tetragonal TiRu2Ni in I-4m2
functional: GAM
density of states within about 0.2 eV of the Fermi level: 1.074 states/eV per atom
mean Fermi velocity: 2.924 10⁵ m/s

rhombohedral Nb3Ti2Mo2 in R-3m
functional: r²SCAN+rVV10
density of states within about 0.2 eV of the Fermi level: 1.084 states/eV per atom

CoPt5Zn4 in P4/mmm, +0.5% biaxial strain in the (001) plane
functional: r²SCAN+rVV10
density of states within about 0.2 eV of the Fermi level: 0.322 states/eV per atom
spin polarisation near the Fermi level: -30.67 %
largest spin moment on one atom: 2.248 μB

hcp cobalt, uniaxial strain ∥ [1-100]: -2.4%
functional: DFT-PBEsol
density of states within about 0.2 eV of the Fermi level: 0.860 states/eV per atom
spin polarisation near the Fermi level: -62.41 %
largest spin moment on one atom: 1.553 μB
energy relative to the unstrained cell: 6.384 meV/atom
uniaxial stress, positive in tension: -7.946 GPa
experiment: unstrained Co (P63/mmc): ordered moment 1.71 μB (powder, for Co)

orthorhombic BiAlPAs in Pmm2
functional: SCAN
density of states within about 0.2 eV of the Fermi level: 0.257 states/eV per atom

cubic MgPt2 in Fd-3m
functional: SCAN+rVV10
density of states within about 0.2 eV of the Fermi level: 0.679 states/eV per atom

trigonal MoPt3Si5 in P3m1
functional: DFT-r2SCAN
density of states within about 0.2 eV of the Fermi level: 0.443 states/eV per atom
shear modulus (Hill average): 34.91 GPa
Young's modulus (Hill average): 98.11 GPa
elastic constant C11: 215.1 GPa
elastic constant C12: 151.0 GPa
elastic constant C13: 140.6 GPa

trigonal IrCu4Ag in P3m1
functional: BEEF-vdW
remark: doubtful: the average over energy may be far from the value at the Fermi level itself, and can even change the other way
density of states within about 0.2 eV of the Fermi level: 0.559 states/eV per atom